According to HSE06@PBE, monoclinic ordered Hf0.5Zr0.5O2 (P2_1/m, monoclinic) has a calculated bandgap energy of 6.27 eV.

According to PBE0@PBE, tetragonal lanthanum niobate has a calculated bandgap energy of 6.89 eV. Experiment gives LaNbO4 (monoclinic fergusonite, C2/c) a band gap of 4.35 eV (powder, UV-vis diffuse reflectance).

At the GGA-PBEsol level, the (010) surface of alpha-SnS (Pnma) (8.1 Å film) shows a calculated bandgap energy of 1.01 eV. Measurements on bulk SnS (orthorhombic (GeS-type, Pnma)) find a band gap of 1.16 eV (single crystal, 20 K, x-polarised optical absorption).

At the DFT-LDA level, a (1 0 0) slab of tetragonal Cd2ZnS2Se (I-4m2, tetragonal) (slab thickness = 6.1 Å) shows a calculated bandgap energy of 1.44 eV.

At the GGA-PBE level, an atomically thin sheet of ZnSiCS shows a calculated bandgap energy of 0.00 eV.

According to HSE06@PBE, a (11-20) slab of trigonal ordered Si0.5Ge0.5 (P3m1, trigonal) (H-passivated thin film, t = 4.0 Å) has a calculated bandgap energy of 2.75 eV. Experimentally, Si0.5Ge0.5 (alloy, amorphous) has an optical gap of 1.43 eV (film, hydrogenated a-Si,Ge:H, about 50 at.% Ge, magnetron sputtered, Tauc plot).

According to HSE06@PBE, a (0 0 1) slab of scheelite-type strontium molybdate (slab thickness = 12.2 Å) has a calculated bandgap energy of 5.47 eV.

At the GGA-PBE level, a (1 1 0) slab of ferroelectric sodium nitrite (slab thickness = 5.9 Å) shows a calculated bandgap energy of 2.64 eV. When bulk NaNO2 (Imm2) is measured, the optical gap is 3.14 eV (single crystal, 298 K, approximate, optical absorption edge).